Formula; Symmetry; System; Functional; Remark; Result; experimental value
MoWS4; P-6m2; (0001)-plane biaxial strain: -1%; PBE+D3(BJ); -; ε⊥ (normal to the (0001) plane) 0.340 %; -
VSnS4; P3m1; ferromagnetic (0001) planes stacked antiferromagnetically; DFT (LDA); -; magnetization M 0.0 μ_B/atom; -
Cs2Mg5V2Sn; I4/mmm; -; DFT-PBE; -; highest spin magnetic moment among all atomic sites 3.080 μ_B; -
In3Ga5Te3Se5; P3m1; (0001)-plane biaxial strain: -3%; PBE+D3(BJ); -; "lattice constant a 3.859 angstrom; lattice parameter c 33.52 angstrom; density ρ 5.647 g/cm3; average nearest-neighbour interatomic distance 2.569 angstrom; minimum first-shell coordination distance d_min of Se 2.502 angstrom; d_max from Se to its first coordination shell 2.627 angstrom"; -
GeSiO4; I-4; +1.5% biaxial strain in the (001) plane; PET-MAD-S 1.6 (machine-learned potential); -; average volume per atom 16 A^3/atom; -
Ag5CuSn2; Pmm2; +3% uniaxial strain along [100]; DFT-PBEsol; -; calculated energy gap 0.0 eV; -
Pb3Zr2TiO9; Pm; (010)-plane biaxial strain: -1.6%; DFT-r2SCAN; -; average volume per atom 14 A^3/atom; -
CoPt; Pm-3m; constrained to the CoFe lattice; DFT-PBEsol; -; "mean density of states in a window of roughly ±0.2 eV centred on EF 1.756 states/eV per atom; spin polarization ratio near the Fermi energy -45.02 %; elastic stiffness constant C12 544.5 GPa; elastic stiffness constant C44 257.1 GPa; highest spin magnetic moment among all atomic sites 1.195 μ_B"; CoPt (P4/mmm): ordered moment 1.7 μB (for Co, on a powder)
GeTiO4; Cmmm; -; GW (G₀W₀@PBE); -; calculated smallest valence-to-conduction band gap at the same k-point 2.881 eV; -
MnAu2; I4/mmm; (001)-plane biaxial strain: -1.5%; revPBE; -; "mean density of states in a window of roughly ±0.2 eV centred on EF 0.300 states/eV per atom; average Fermi velocity 8.455 10⁵ m/s; spin polarization ratio near the Fermi energy 0.30 %; highest spin magnetic moment among all atomic sites 3.882 μ_B"; unstrained MnAu2 (CaC2 type, I4/mmm): ordered moment 3 μB (for Mn)
NaLaZr2O6; Fm-3m; -; DFT (LDA); -; E_form -3.4 eV per atom; -
Ta2Se8I; I422; (001)-plane biaxial strain: -1.6%; PET-OMat-S (machine-learned potential); -; average volume per atom 28 A^3/atom; -
Rb3Cl2Br; P-3m1; -; DFT-PBE; without LO-TO splitting; highest phonon wavenumber at q = 0 (without LO–TO splitting) 107 1/cm; -
Na2TiMoO6; R3; +1.5% biaxial strain in the (0001) plane; DFT-PBEsol; -; ε⊥ (normal to the (0001) plane) -0.867 %; -
In5GaP5Sb; P3m1; -; DFT-PBEsol; -; average volume per atom 26 A^3/atom; -
Ni2GeSi; Pmn21; -; WC; -; mean density of states in a window of roughly ±0.2 eV centred on EF 0.279 states/eV per atom; -
YSc4In3N8; Pm; (001) in-plane biaxial strain of +2%, no out-of-plane cell relaxation; MACE-MPA-0 (machine-learned potential); -; "strain-induced change in total energy 12.47 meV/atom; average of the two in-plane principal stresses (tension taken as positive) 7.637 GPa"; -
pyrochlore Lu2Ti2O7; Fd-3m; at 4 GPa; DFT-PBEsol; -; average volume per atom 11 A^3/atom; -
Al6P5N; P31m; +1.2% biaxial strain in the (0001) plane; LAK; -; "strain-induced change in total energy 3.848 meV/atom; average of the two in-plane principal stresses (tension taken as positive) 2.780 GPa"; -
ZrNbO4; P4/mmm; -; DFT-PBE; -; "lattice constant a 3.588 angstrom; lattice parameter c 5.028 angstrom; density ρ 6.366 g/cm3; average nearest-neighbour interatomic distance 2.181 angstrom; minimum first-shell coordination distance d_min of O 2.175 angstrom; d_max from O to its first coordination shell 2.567 angstrom"; -
NaCl-type RbBr; -; -; GW (G₀W₀@PBE); -; calculated energy gap 6.8 eV; band gap 7.4 eV (rocksalt)
Ga5NP2As2; R3m; -; PET-MAD-S 1.6 (machine-learned potential); -; E_form -0.3 eV per atom; -
KInP2S7; C2; (010)-plane biaxial strain: +3%; DFT-PBEsol; -; average volume per atom 26 A^3/atom; unstrained KInP2S7 (C2): volume 24.74 Å³/atom (diffraction)
Zn2SSe; P3m1; (0001)-plane biaxial strain: +1%; Stillinger-Weber (force field); -; "strain-induced change in total energy 1.743 meV/atom; average of the two in-plane principal stresses (tension taken as positive) 1.303 GPa"; -
NaAuC2N2; R-3; -; DFT-PBEsol; doubtful; hole conductivity effective mass (directional harmonic mean) 0.325 mₑ; -
HfSn3Se8; Pm-3m; at 2 GPa; RPBE; -; calculated energy gap 0.0 eV; -
K2PbClF6; Fm-3m; at 1 GPa; PET-OMAD-S (machine-learned potential); -; average volume per atom 20 A^3/atom; -
hexagonal Na3Sb; -; (0001) in-plane biaxial strain of +1.6%, no out-of-plane cell relaxation; PET-OMAD-S (machine-learned potential); -; "strain-induced change in total energy 2.439 meV/atom; average of the two in-plane principal stresses (tension taken as positive) 0.815 GPa"; -
Na2SiO3; Cmc21; -; revPBE; doubtful: it includes the strain energy of another functional's geometry; E_form -2.2 eV per atom; formation enthalpy -383.91 kcal/mol, or -2.7747 eV/atom (298 K)
Zn3InGaO6; R3m; -; DFT (LDA); -; hole conductivity effective mass (directional harmonic mean) 1.011 mₑ; -
Li6Mn5O10; P1; -; PBE+U; -; E_form -2.1 eV per atom; -
B2 TiRu; Pm-3m; -; DFT-PBE; -; "mean density of states in a window of roughly ±0.2 eV centred on EF 0.268 states/eV per atom; average Fermi velocity 6.561 10⁵ m/s; VRH shear modulus G 109.0 GPa; Hill-averaged Young's modulus 279.7 GPa; elastic stiffness constant C11 416.2 GPa; elastic stiffness constant C12 115.0 GPa"; -